Computed values

Crystal  Space group  Case  measured  Theory  Remark  Result
Mo2Ru2CAs3  P3m1  -  -  DFT (r2SCAN)  -  N(E) within ~0.2 eV of E_F 0.896 states/eV per atom
CsRbTiCl6  No. 216  -  -  DFT-PBE  -  mass per unit volume 2.821 g/cc; mean distance to the closest neighbouring atom 2.659 Å; unit-cell edge length a 10.41 Å; avg. NN distance at the Ti site (6 neighbors) 2.365 Å
In2Ga2SSe3  No. 156  -0.5% (0001) biaxial strain  -  PBE+D3(BJ)  -  unit-cell edge length a 3.822 Å; lattice constant c 16.30 Å; mass per unit volume 5.139 g/cc; mean distance to the closest neighbouring atom 2.534 Å; shortest Se–neighbor distance in the first coordination shell 2.493 Å; distance from selenium to the furthest atom in its first coordination sphere 2.614 Å
V6O13  No. 12  -  volume = 11.49 Å³/atom (diffraction)  CHGNet 0.3.0 (machine-learned potential)  -  cell volume per atom 12.1 Å^3/atom
MnS  No. 225  at a pressure of 2 GPa  MnS (α, Fm-3m) at ambient pressure: ordered moment = 5 μB (for Mn, low temperature, neutron diffraction)  DFT-PBE  -  N(E) within ~0.2 eV of E_F 0.548 states/eV per atom; mean carrier speed at the Fermi energy 5.596 10⁵ m/s; near-E_F spin polarization -11.51 %; max. atomic spin moment m_s 4.028 μ_B; ΔH relative to the NiAs structure type -12.96 meV/atom
GaBiO3  No. 167  -  -  MACE-MPA-0 (machine-learned potential)  without LO-TO splitting  ω_max(Γ) 631 cm⁻¹
Li2SrSnS4  No. 121  +2.4% strain applied along the [100] axis  unstrained Li2SrSnS4 (I-42m): band gap = 3.1 eV (powder, optical absorption edge)  HSE06@PBE  -  theoretical E_gap 3.52 eV
ScNbSi2  No. 26  -0.5% (001) biaxial strain  -  PET-OMat-S (machine-learned potential)  -  total energy per atom referenced to zero strain 0.700 meV/atom; average in-plane stress (tensile positive) -1.372 GPa
MoNbCN  R3m  -  -  DFT (r2SCAN)  -  theoretical E_gap 0.00 eV
MnCoNi2  No. 47  -0.8% strain applied along the [100] axis  -  DFT-PBEsol  -  cell volume per atom 10.6 Å^3/atom
Mg3PAs  No. 25  +3% biaxial strain in (001), no Poisson relaxation  -  PBE+D3  -  theoretical minimum vertical band gap 0.916 eV
NaNbO2  No. 194  -  -  hybrid DFT (HSE06)  -  theoretical E_gap 2.30 eV
10H-ZnS  -  -  ZnS (phase not stated): hole mass = 0.57 m_e (weighted average)  PW91  -  hole conductivity effective mass (directional harmonic mean) 0.405 m_0
PbGeSSe  No. 31  under +1.5% shear between [001] and [100]  -  hybrid DFT (HSE06)  -  theoretical E_gap 0.63 eV
Co2IrAl  No. 12  in the Co2NiAl lattice  -  DFT-PBEsol  -  mean distance to the closest neighbouring atom 2.445 Å; avg. NN distance at the Ir site (12 neighbors) 2.499 Å
Be2ZnCd3Te6  No. 1  -  -  DFT-PBEsol  -  unit-cell edge length a 7.481 Å; cell parameter along the b axis 7.483 Å; lattice constant c 7.520 Å; mass per unit volume 5.745 g/cc; mean distance to the closest neighbouring atom 2.542 Å
BaCaHf2O6  No. 121  in the SrCaHf2O6 lattice  -  DFT (r2SCAN)  doubtful  hole conductivity effective mass (directional harmonic mean) 1.288 m_0
Si2CGe  No. 8  -3.6% (010) biaxial strain  -  DFT-PBE  -  distance from carbon to the furthest atom in its first coordination sphere 2.015 Å; ε_zz (z normal to the (010) plane) 2.634 %
protoenstatite (MgSiO3)  -  -  volume = 10.75 Å³/atom (diffraction)  rigid-ion Morse (force field)  -  cell volume per atom 11.0 Å^3/atom
Zn4GeSiO8  No. 82  -  -  DFT-PBEsol  -  cell volume per atom 11.7 Å^3/atom
TiSi4C5  R3m  at 4 GPa  -  DFT (LDA)  -  unit-cell edge length a 3.079 Å; lattice constant c 38.25 Å; mass per unit volume 3.494 g/cc; mean distance to the closest neighbouring atom 1.878 Å; shortest Ti–neighbor distance in the first coordination shell 1.953 Å; distance from titanium to the furthest atom in its first coordination sphere 2.036 Å
RuGa  No. 221  in the RuSi lattice  -  DFT-PBEsol  -  Voigt-Reuss-Hill Poisson ratio ν_VRH 0.317; longitudinal wave speed c_L in a polycrystal 6.707 km s⁻¹; aggregate shear-wave velocity V_S 3.475 km s⁻¹; Θ_D (elastic) 501.3 K
MgZnSi2O6  R3  -3.6% uniaxial strain along [11-20]  -  rigid-ion Morse (force field)  -  total energy per atom referenced to zero strain 8.534 meV/atom; uniaxial stress (tension positive) -8.339 GPa
BiNbC2  P3m1  -  -  PBE+D3(BJ)  -  N(E) within ~0.4 eV of E_F 0.354 states/eV per atom